Computed values

| crystal | space group | system | method | result | expt. |
|---|---|---|---|---|---|
| (103)-oriented BiTm₂O₂ surface | #139 | - | r²SCAN | vacuum work function 3.64 eV | - |
| MgCo2O4 | Fd-3m | - | r²SCAN | mean sound velocity (Debye average) 4.45 km s⁻¹; longitudinal sound velocity along the fastest direction 8.48 km s⁻¹; lowest elastic wave velocity along any direction 3.10 km s⁻¹; polycrystalline specific acoustic impedance ρv_L 41.2 MRayl; Cahill's glass limit of the phonon thermal conductivity at 300 K 1.47 W/mK | - |
| KFeS2 | Pbca | - | r²SCAN | heat of formation -1.00 eV atom⁻¹ | - |
| monoclinic barium iridium trioxide | #12 | - | r²SCAN | mean atomic volume 14.0 Å3/atom | BaIrO3 (Pm-3m): volume 13.79 Å³/atom (diffraction) |
| Cs5KTi2O7 | P-1 | (101) surface | r²SCAN | ionisation energy 3.45 eV | - |
| TiMnSiO₅ | #2 | - | HSE06, on the structure from r2SCAN+U | electronic dielectric constant 3.97 | - |
| gallium orthovanadate | #12 | - | r2SCAN+U | magnetic moment 0.00 μB per atom | - |
| Ga₂MgGeN₄ | #31 | temperature: 300 | HSE06 | κL,c (300 K, BTE, HSE06) 99.10 W/mK | - |
| CuBSeS | #9 | - | r²SCAN | heat of formation -0.31 eV atom⁻¹ | - |
| ordered WTe₀.₅Se₁.₅ | #187 | - | HSE06+D3 | heat of formation -0.43 eV atom⁻¹ | - |
| (001)-oriented Cd₂Zr surface | #139 | - | PBEsol | vacuum work function 3.83 eV | - |
| AlGaMgO₄ | #91 | - | Boltzmann equation in r2SCAN | wave-like tunneling fraction of the lattice thermal conductivity at 300 K from the Boltzmann transport equation with r2SCAN 3.65 %; ratio of maximum to minimum directional lattice thermal conductivity at 300 K from the Boltzmann transport equation with the r2SCAN functional 1.13; minimum over directions of the r2SCAN lattice thermal conductivity (LTC) at 300 K 19.6 W/mK; average phonon linewidth-to-frequency ratio at 300 K from the Boltzmann transport equation with r2SCAN 1.15 %; lattice thermal conductivity (κxx + κyy + κzz)/3 at 300 K (r2SCAN, BTE) 20.47 W/mK | - |
| N₃H₁₂Pb₃BiTe₄F₄ | #156 | - | HSE06 with spin-orbit coupling | HSE06 single-axis weight of the spin polarisation at the bottom of the conduction band 50 %; conduction-band-edge spin splitting calculated with HSE06 205 meV; HSE06+SOC band gap 0.15 eV; uniaxial share of the spin texture around the valence band maximum, calculated with HSE06 50 %; valence-band-edge spin splitting calculated with HSE06 23 meV; linear spin-splitting coefficient at the valence band maximum (HSE06) 0.60 eV Å | - |
| ordered KTa₀.₅Nb₀.₅O₃ | #160 | - | r²SCAN | bulk modulus B0 146 GPa | - |
| PbCs₄Ge₃ | #218 | temperature: 300 | Boltzmann equation in PET-MAD, on a structure that the potential relaxed and DFT didn't | average fractional linewidth Γ/ω at T = 300 K from the phonon BTE with an ML potential 5.92 %; MLIP-BTE ratio of four-phonon to total scattering for heat-conducting modes at T = 300 K 11.2 % | - |
| TaHfBa₂O₆ | #225 | - | r2SCAN+rVV10, from the Fermi surface | ⟨ħω_p⟩ 3.62 eV | - |